Q: What does DFT (r2SCAN) give for orthorhombic VNiPt in Pmmn?
A: The V–Ni nearest-neighbor distance is 2.38 angstrom and the Ni–Pt nearest-neighbor distance is 2.61 angstrom.

As measured, KNaSO4 (P3m1) has a refractive index of 1.49 (powder, at 589 nm, in the basal plane, grain immersion).
Task: estimate the r²SCAN shifted to the HSE06 gap result for trigonal KNaSO4 in P3m1.
Answer: long-wavelength index of refraction 1.54, electronic dielectric constant 2.36, RI at 589 nm 1.55, long-wavelength refractive-index anisotropy 0.012, birefringence at 589 nm 0.012 and Abbe value 84

Q: What does DFT (r2SCAN) give for monoclinic NiPt2Cu2 in C2/m?
A: The Fermi-level density of states is 0.62 per eV per atom.

Task: estimate the DFT (r2SCAN) result for Ba3Sr3Ca8 in C2/m.
Answer: V/N 50.7 A^3/atom

Q: What does r²SCAN+rVV10 give for trigonal ordered CoSe0.5S1.5 in P-3m1?
A: The interband ε2 at 0.5 eV is 36, the interband ε2 at 0.75 eV is 29, the interband ε2 at 1 eV is 30, the interband ε2 at 1.25 eV is 19, the interband ε2 at 1.5 eV is 15 and the interband ε2 at 2 eV is 17.

Task: estimate the DFT (r2SCAN) result for MoCoPt6 in C2/m.
Answer: shortest Pt–Pt distance 2.72 angstrom, Mo–Pt nearest-neighbor distance 2.73 angstrom and Co–Pt nearest-neighbor distance 2.75 angstrom

Task: estimate the r²SCAN+rVV10 result for monoclinic SrYAgSe3 in P2_1/m.
Answer: Vzz(Y) -1.93 ×10²¹ V/m² and (Vxx − Vyy)/Vzz at the Y site 0.85

Task: estimate the DFT (r2SCAN) result for Mn3Ni9Ga4 in P4/mmm.
Answer: Mn 3d partial density of states at the Fermi level per eV per Mn atom 0.20, Ni 3d partial density of states at the Fermi level per eV per Ni atom 0.40, Ga 4s partial density of states at the Fermi level per eV per Ga atom 0.043 and Ga 4p partial density of states at the Fermi level per eV per Ga atom 0.25

Q: What does DFT (r2SCAN) give for tetragonal W2NiIr9 in P4/mmm?
A: The Vzz(Ni) is -3.45 ×10²¹ V/m², the (Vxx − Vyy)/Vzz at the Ni site is 0.09, the modulus of the nickel nuclear quadrupole coupling e²Qq/h is 13.5 MHz and the highest NQR transition frequency for Ni is 6.76 MHz.

Task: estimate the r²SCAN+rVV10 result for tetragonal Os(NH3)4(NO)Cl3 in I4mm.
Answer: electron mass m* in the basal (ab) plane 9.0 m0 and effective electron mass in the c direction 1.6 m0

Q: What does hybrid DFT (HSE06) give for Bi5S8 in F-43m?
A: The largest unsigned sphere-projected magnetic moment among sulfur sites is 0.13 μ_B.

Task: estimate the r²SCAN+U shifted to the HSE06 gap result for orthorhombic ScWO4 in Cmmm.
Answer: computed E_onset − Eg 1.72 eV, energy at which direct absorption first reaches 10 per micrometre 3.79 eV, 589 nm absorption coefficient due to k-conserving transitions 0.20 per μm and photovoltaic efficiency limit of a 0.5 μm film from direct optical transitions 4.9 %

Task: estimate the r²SCAN+rVV10 shifted to the HSE06 gap result for monoclinic Ba3Ta2Se9 in P2_1/c.
Answer: index of refraction at 25° to the a-axis for a wavelength of 589 nm 3.25, refractive index nb at 589 nm 3.45 and n (λ = 589 nm, E at 32° to c) 4.00

Task: estimate the r²SCAN+U result for rhombohedral cobalt monoxide in R-3m.
Answer: separation of the two highest valence bands in the VBM spin channel 0.72 eV

Task: estimate the r²SCAN+SOC result for cubic strontium sulfoaluminate in I-43m.
Answer: valence-band spin splitting Δv 0.00 meV and spin splitting of the conduction band 0.00 meV

Q: What does DFT (r2SCAN) give for Nb4VS8 in P63/mmc?
A: The ħω_p is 1.91 eV, the r.m.s. Fermi speed is 2.59 ×10⁵ m/s, the ρ·λ is 37.4 ×10⁻¹⁶ Ω m², the ωp,min is 1.01 eV, the maximum Drude plasma frequency is 2.22 eV and the figure of merit ρλ along the optimal transport axis is 28.4 ×10⁻¹⁶ Ω m².

Q: What does DFT (r2SCAN) give for MgFeB14 in Imma?
A: The Bader partial charge averaged over Mg sites is 1.72 e, the Bader partial charge averaged over Fe sites is 0.93 e and the Bader partial charge averaged over B sites is -0.19 e.

Task: estimate the DFT (r2SCAN) result for hexagonal SrCa2Ga6 in P6/mmm.
Answer: Vzz(Sr) -0.63 ×10²¹ V/m², (Vxx − Vyy)/Vzz at the Sr site 0.00, modulus of the strontium nuclear quadrupole coupling e²Qq/h 4.68 MHz, highest NQR transition frequency for Sr 0.780 MHz, Vzz(Ca) -0.01 ×10²¹ V/m² and Vzz(Ga) 4.74 ×10²¹ V/m²

Task: estimate the DFT (r2SCAN) result for tetragonal ordered Hf0.5Ti0.5Ir3 in P4/mmm.
Answer: Fermi-level density of states 0.71 per eV per atom

Q: What does r²SCAN+rVV10 give for cubic CaLa6Te8 in Fm-3m?
A: The elastic shear modulus is 26.1 GPa, the elastic modulus is 66.9 GPa, the Poisson coefficient is 0.28, the ρ is 5.89 g/cc, the bulk modulus is 51.4 GPa and the universal anisotropy factor AU is 2.9.

Q: What does r²SCAN+rVV10 give for trigonal Gd2GeCl2 in P-3m1?
A: The V/N is 26.8 A^3/atom.

Task: estimate the r²SCAN+rVV10 shifted to the HSE06 gap result for Tl2ReBr4Cl2 in C2/m.
Answer: long-wavelength index of refraction 2.20, electronic dielectric constant 4.85, RI at 589 nm 2.32, long-wavelength refractive-index anisotropy 0.042, birefringence at 589 nm 0.046 and energy at which direct absorption first reaches 1 per micrometre 2.85 eV

Q: What does r²SCAN+U give for Na3CoCl6 in P-1?
A: The average QTAIM atomic volume of Na is 9.6 Å3, the average QTAIM atomic volume of Co is 9.4 Å3 and the average QTAIM atomic volume of Cl is 33.1 Å3.

Experimentally, CdSnAs2 (I-42d) has a band gap of 0.26 eV (chalcopyrite, 0 K) and a band gap of 0.26 eV.
Q: What does hybrid DFT (HSE06) give for chalcopyrite cadmium tin arsenide in I-42d?
A: The computed Eg (direct) is 0.28 eV, the computed band gap in the presence of spin-orbit coupling is 0.19 eV and the computed direct gap Eg,dir with spin-orbit coupling included is 0.19 eV.